Computed values

## Ni3Pd3Al2 [R3m], at 20 GPa
r²SCAN results
calculated VBM–CBM gap: 0.0 eV

## laurite (ruthenium disulphide)
HSE results
calculated VBM–CBM gap: 1.5 eV
measured: band gap = 1.3 eV (single crystal, optical)

## PbCdS2 [P3m1], at 2 GPa
WC results
remark: doubtful
hole effective mass (harmonic mean over directions): 0.733 mₑ

## InGa3Al2N6 [Cm], +3.38% shear strain between [100] and [010]
HSE06@PBE results
calculated VBM–CBM gap: 2.7 eV

## Cu2InAlO4 [P-3m1], -1.6% biaxial strain in the (0001) plane
GGA-PBEsol results
remark: doubtful
hole effective mass (harmonic mean over directions): 3.362 mₑ

## iridium dioxide (IrO2) [P42/mnm], [001] axis strained by +2%, remaining dimensions unchanged
LDA results
lowest optical-branch frequency at the BZ center (negative for an imaginary mode): 180.4 cm^-1

## ordered CuIn0.5Ga0.5O2 [P-3m1]
GGA-PBE results
isotropic shear modulus μ (Hill approximation): 40.09 GPa
VRH-averaged elastic modulus E: 108.8 GPa
elastic constant C11: 164.1 GPa
elastic constant C12: 76.77 GPa
elastic constant C13: 93.41 GPa
elastic constant C33: 353.9 GPa

## HfZrNi2Sn2 [R3m], +2% uniaxial strain along [0001]
GGA-PBE results
average volume per atom: 19 Å^3/atom

## ordered Ta0.5Nb0.5N [C2/m]
GGA-PBE results
calculated VBM–CBM gap: 0.0 eV

## B20 nickel monosilicide [P213]
LDA (VWN) results
density of states within about 0.2 eV of the Fermi energy: 0.327 states/eV per atom

## Li2InHg [Fm-3m], at 2 GPa
r²SCAN results
density of states within about 0.2 eV of the Fermi energy: 0.266 states/eV per atom

## Ag3HBr2 [P-3m1]
RPBE results
average volume per atom: 21 Å^3/atom